Computed values

HISS+SOC gives a (100)-oriented CdSnZn2Te4 surface (#82) (thickness t = 13.0 Å) (remark: doubtful: the cells may differ in a second way, such as a distortion that only some of them made, so their differences needn't come from the stated change) a calculated E_gap of 1.42 eV.
PET-MAD-S 1.6 (machine-learned potential) predicts that a neutral Pt-on-Hf antisite in Hf2V3Pt (R-3m) (24-atom cell, from the pure elements) has a formation enthalpy of -0.50 eV.
SevenNet-0 (machine-learned potential) gives a (10-10)-oriented Cu11Al surface (#189) (thickness t = 7.6 Å) a specific surface energy of 1.52 J/m².
Experimentally, PtTe2 (1T, P-3m1) has a work function of 4.65 eV (single crystal, (001) face, ultraviolet photoelectron spectroscopy). SG4 gives a two-dimensional structure of PtTe2 (#186) (thickness of 3 layers) (remark: doubtful) a vacuum work function of 4.20 eV.
vdW-DF3-opt2 gives a (100)-oriented Y4CS3 surface (#139) (thickness t = 13.4 Å) a calculated E_gap of 0.00 eV.
r2SCAN gives fluorine replacing oxygen (F(O)) in KPtO6I (#149) (1 of 18 replaced) (remark: doubtful) a calculated largest Eg near the Fermi energy of 0.988 eV.
PBEsol gives germanium replacing arsenic (Ge(As)) in Ag3AsS4 (#31) (1 of 4 replaced) (remark: doubtful) a calculated largest Eg near the Fermi energy of 0.722 eV.
PBEsol predicts that cadmium replacing zinc (Cd(Zn)) in Mg5ZnO6 (#155) (1 of 4 replaced) has a calculated largest Eg near the Fermi energy of 2.520 eV and a calculated highest occupied to lowest unoccupied eigenvalue gap of 2.520 eV.